When pyrochlore thallium iridate is calculated with r2SCAN, the computed band-gap energy is 0.00 eV.
We ran HSE06 on Zn2SrAs2 (space group P-3m1, no. 164) and found that its computed band-gap energy is 1.14 eV.
When cheremnykhite (V2Zn3Pb3TeO14) is calculated with HSE06, the computed band-gap energy is 4.42 eV. As measured, V2Zn3Pb3TeO14 (P321) has a band gap of 3.68 eV (trigonal).
When SnSb2Te3 (space group P3m1, no. 156) is calculated with HSE06, the computed band-gap energy is 0.00 eV.
When CaTe3O8 (space group C2/c) is calculated with HSE06, the computed band-gap energy is 3.70 eV.
When Nb4Sr5O15 (space group P-3c1, no. 165) is calculated with HSE06, the computed band-gap energy is 4.40 eV. As measured, it has an optical gap of 4.04 eV (at an unstated temperature, from the onset of diffuse reflectance, on a powder).
When Y2Mo4O15 (space group P21/c) is calculated with r2SCAN, the computed band-gap energy is 3.76 eV. Experimentally, it has an optical gap of 3.5 eV (roughly, from a Tauc plot for an indirect gap, at an unstated temperature, by diffuse reflectance, on a powder).
When ErSCl (space group Pmmn, no. 59) is calculated with HSE06+D3 (remark: 4f levels left out), the computed band-gap energy is 3.79 eV.
We ran r2SCAN on Hf2Na6O7 (space group C2/c, no. 15) and found that its computed band-gap energy is 3.76 eV.
When Ta2LaKO7 (space group Amm2, no. 38) is calculated with r2SCAN, the computed band-gap energy is 2.80 eV.
When SnSb2Te4 (space group R-3m, no. 166) is calculated with HSE06, the computed band-gap energy is 0.65 eV.
We ran r2SCAN+U on Mg3V4(PO4)6 (space group P-1) and found that its computed band-gap energy is 1.69 eV.
When orthorhombic LaYO3 (space group Pnma) is calculated with DD-r2SCANH with spin-orbit coupling, the computed band-gap energy is 7.32 eV.
We ran HSE06 on VHo3O6 (space group R-3, no. 148) (remark: 4f levels left out) and found that its computed band-gap energy is 3.04 eV.
When BaCu2SnSe4 (copper barium tin selenide) (space group Ama2, no. 40) is calculated with an optimally tuned hybrid with spin-orbit coupling, the computed band-gap energy is 1.85 eV. Measurements on it find a band gap of 1.72 eV (powder).
When Ru2BaO6 (space group P-31m, no. 162) is calculated with HSE06, the computed band-gap energy is 2.19 eV.
When neodymium orthoferrite (NdFeO3) is calculated with r2SCAN (remark: 4f levels left out), the computed band-gap energy is 1.69 eV. As measured, NdFeO3 (Pnma) has an optical gap of 2.06 eV (orthorhombic).
When Al2CaSi6O16 (space group P1, no. 1) is calculated with an optimally tuned hybrid, the computed band-gap energy is 9.25 eV.
When Ba3Ga3NbSi2O14 (space group P321) is calculated with G0W0 with spin-orbit coupling, the computed band-gap energy is 6.00 eV.
When GeF2 (germanium difluoride) (space group P212121, no. 19) is calculated with r2SCAN+rVV10, the computed band-gap energy is 4.43 eV.
We ran HSE06 on In2S3 (space group R-3c) and found that its computed band-gap energy is 1.46 eV. Measurements on In2S3 (beta, tetragonal, I41/amd) find a band gap of 2.0 eV (single crystal, optical absorption).
When chalcopyrite MgSnAs2 (space group I-42d) is calculated with HSEsol, the computed band-gap energy is 1.28 eV.
We ran r2SCAN on Tm4PdTl (space group F-43m) (remark: 4f levels left out) and found that its computed band-gap energy is 0.00 eV.
When ordered Mg0.2Zn0.8S (space group P3m1, no. 156) is calculated with DD-r2SCANH with spin-orbit coupling, the computed band-gap energy is 4.10 eV.
We ran HSE06 on BeHgS2 (space group I-42d, no. 122) and found that its computed band-gap energy is 2.49 eV.
We ran r2SCANh on SrCa4O5 (space group C2/m) and found that its computed band-gap energy is 4.95 eV.
When langbeinite-type Be3Ca2Cs2F12 is calculated with DD-RSH-CAM with spin-orbit coupling, the computed band-gap energy is 13.98 eV.
When B2 cadmium oxide is calculated with HSE06, the computed band-gap energy is 0.00 eV. In experiments on CdO (phase not stated), the band gap is 0.84 eV (indirect).
We ran r2SCAN+rVV10 on SiAs4Se8 (space group F-43m) and found that its computed band-gap energy is 0.70 eV.
When ordered SnTe0.75S0.25 (space group Pmn21, no. 31) is calculated with HSE06, the computed band-gap energy is 0.32 eV.
We ran HSE06 on BeZn3O4 (space group I-42m, no. 121) and found that its computed band-gap energy is 3.38 eV.
When Ag5LaBa2Se6 (space group C2/m, no. 12) is calculated with HSE06, the computed band-gap energy is 2.00 eV.